Simulation summary

Task: estimate the PBEsol result for Mn3Fe3GaGe (space group P4mm) ((001) in-plane biaxial strain of +2.25%).
Answer: calculated band gap 0.00 eV

Task: estimate the LDA result for rock-salt YS (space group Fm-3m).
Answer: formation energy -2.30 eV per atom

Task: estimate the rev-vdW-DF2 result for WMoSe4 (space group P-6m2).
Answer: formation energy -0.62 eV per atom

Task: estimate the PBEsol result for FePdNi2 (space group Pmm2).
Answer: calculated band gap 0.00 eV

Task: estimate the r2SCAN result for MnPtNi6 (space group Pmm2).
Answer: density of states within about 0.2 eV of the Fermi level 1.078 states/eV per atom, spin polarisation near the Fermi level -71.95 % and largest spin moment on one atom 3.617 μB

Q: What does SevenNet-0 (machine-learned potential) give for In2AlAs2Sb (space group P3m1)?
A: The formation energy is -0.24 eV per atom.

Q: What does PBEsol give for Li2PdGa (space group F-43m)?
A: The density is 5.736 g/cm³, the mean distance to the nearest neighbour is 2.614 Å, the lattice constant a is 6.037 Å and the mean distance from the Pd site to its 8 nearest neighbours is 2.614 Å.

Q: What does GFN1-xTB (tight binding) give for Ge3Si7 (space group Cm) (+2.4% [100] uniaxial strain)?
A: The mean electron effective mass is 0.33 electron masses.

Q: What does PBEsol give for a sheet of Ga6TeSe2S3 (+1.6% uniaxial strain along the shortest lattice vector, other dimensions fixed)?
A: The calculated smallest direct gap is 1.777 eV.

Task: estimate the PBE result for rocksalt ZnS (space group Fm-3m).
Answer: volume 16.5 Å³ per atom
In experiments on ZnS (8-layer polytype, P63mc), the volume is 19.71 Å³/atom (diffraction).

Task: estimate the vdW-DF-cx result for HfV3O8 (space group Pmm2) (remark: doubtful: it includes the strain energy of another functional's geometry).
Answer: formation energy -2.74 eV per atom

Q: What does LAK give for NbSi4C5 (space group I-4m2)?
A: The density of states within about 0.2 eV of the Fermi level is 0.336 states/eV per atom.

Task: estimate the LDA result for Pt2Ge (space group P6_3/mmc) (same cell size and shape as Co2Ge).
Answer: density of states within about 0.2 eV of the Fermi level 0.400 states/eV per atom

Task: estimate the PBE+D3(BJ) result for Sb4S3Te3 (space group C2/m).
Answer: shortest distance from Sb to its first shell of neighbours 2.598 Å and longest distance from Sb to its first shell of neighbours 3.059 Å

Task: estimate the PBEsol result for Sr2ZrTiO6 (space group P4mm) (at 4 GPa).
Answer: lattice constant a 5.600 Å, lattice constant c 4.058 Å, density 5.355 g/cm³, mean distance to the nearest neighbour 2.073 Å, shortest distance from O to its first shell of neighbours 1.822 Å and longest distance from O to its first shell of neighbours 2.063 Å

Q: What does PBE give for CO2 (space group P4_2/mnm) (under 4 GPa) (remark: doubtful: it includes the strain energy of another functional's geometry)?
A: The enthalpy relative to the P41212 structure is 998.4 meV/atom.

Task: estimate the SevenNet-l3i5 (machine-learned potential) result for SnGe4Si (space group Imm2) (+2% biaxial strain in the (001) plane, other dimensions held).
Answer: energy relative to the unstrained cell 8.100 meV/atom and mean in-plane stress, positive in tension 2.483 GPa

Q: What does HSE06 give for CdZnS2 (space group P3m1)?
A: The calculated band gap is 2.53 eV.

Task: estimate the BLYP result for a sheet of TiSSe (-1.2% in-plane biaxial strain).
Answer: density of states within about 0.2 eV of the Fermi level 0.186 states/eV per atom, energy relative to the unstrained cell 2.782 meV/atom and mean in-plane stress, positive in tension -1.048 N/m

Task: estimate the PBE+U result for Pb2CuO2Br (space group R-3m).
Answer: mean electron effective mass 0.56 electron masses

Q: What does r2SCAN give for HfNb2VO8 (space group Cmmm) (-0.8% [001] uniaxial strain) (remark: doubtful: the average over energy may be far from the value at the Fermi level itself, and can even change the other way)?
A: The density of states within about 0.4 eV of the Fermi level is 0.195 states/eV per atom.

Q: What does r2SCAN give for ScCu2InO4 (space group C2/m) ((010) in-plane biaxial strain of +2%)?
A: The lattice constant a is 11.89 Å, the lattice constant b is 3.212 Å, the lattice constant c is 5.791 Å, the density is 5.340 g/cm³, the mean distance to the nearest neighbour is 1.934 Å and the shortest distance from In to its first shell of neighbours is 2.184 Å.

Task: estimate the GW (G0W0 from PBE) result for SnSi3 (space group P-4m2) (shear strain of +1.8% between the [100] and [001] directions).
Answer: calculated band gap 0.55 eV

Task: estimate the r2SCAN+rVV10 result for LiBiO3 (space group R-3c).
Answer: mean electron effective mass 0.55 electron masses

Task: estimate the PBE result for SnSiO4 (space group F222) ((001) in-plane biaxial strain of -3%).
Answer: lattice constant a 5.024 Å, lattice constant b 9.862 Å, lattice constant c 16.88 Å, density 3.348 g/cm³, mean distance to the nearest neighbour 1.731 Å and shortest distance from O to its first shell of neighbours 1.618 Å

Q: What does PBE+D3(BJ) give for ZrSnS2Se2 (space group P3m1) (same cell size and shape as TiSnS2Se2)?
A: The calculated band gap is 0.19 eV.

Q: What does PBE give for Co4Al3Fe (space group Im-3m)?
A: The volume is 11.6 Å³ per atom.

Task: estimate the r2SCAN result for MgS (space group P3m1) ((0001) in-plane biaxial strain of +1%).
Answer: volume 23.0 Å³ per atom
As measured, unstrained MgS (Fm-3m) has a volume of 17.61 Å³/atom (diffraction).

Task: estimate the PBE+U result for MnVOF5 (space group P3_1).
Answer: largest spin moment on one atom 4.630 μB

Q: What does PBEsol give for Ge3Si3N8 (space group P-6) (-1% [0001] uniaxial strain)?
A: The volume is 11.3 Å³ per atom.

Task: estimate the PBEsol result for SnGeS2 (space group Cm).
Answer: density 4.939 g/cm³, mean distance to the nearest neighbour 2.626 Å, lattice constant a 6.854 Å, lattice constant b 3.900 Å, lattice constant c 6.800 Å and β of the conventional cell 109.1 °

Q: What does SevenNet-l3i5 (machine-learned potential) give for In3PAs2 (space group I-4m2) ((001) in-plane biaxial strain of +3%)?
A: The energy relative to the unstrained cell is 11.65 meV/atom and the mean in-plane stress, positive in tension is 2.134 GPa.